{"formula": "ordered Zr₃Sn₀.₅Si₀.₅", "sg": "#200", "xc": "r2SCAN", "average volume per atom [Å³/atom]": 21.2}
{"formula": "GaLiSi₂O₆", "sg": "#28", "xc": "r2SCAN", "average volume per atom [Å³/atom]": 13.0, "experiment": "GaLiSi2O6 (P21/c): volume 10.10 Å³/atom (280 K, diffraction)"}
{"formula": "LaPtSi₃ (lanthanum platinum silicide)", "sg": "#107", "xc": "r2SCAN", "average volume per atom [Å³/atom]": 18.4}
{"formula": "Y2HfO5", "sg": "C2/c", "xc": "HSE06", "average volume per atom [Å³/atom]": 14.1}
{"formula": "P4S5", "sg": "P1", "xc": "r²SCAN+D4", "average volume per atom [Å³/atom]": 26.6, "experiment": "P4S5 (P21/m): volume 23.20 Å³/atom (diffraction)"}
{"formula": "CuPN₂", "sg": "#33", "xc": "r2SCAN", "average volume per atom [Å³/atom]": 9.6}
{"formula": "strontium-intercalated graphite (SrC₆)", "xc": "r2SCAN", "average volume per atom [Å³/atom]": 11.4}
{"formula": "Cs₂RbCrO₄ (cesium rubidium chromium oxide)", "sg": "#4", "xc": "r²SCAN+U", "average volume per atom [Å³/atom]": 22.4}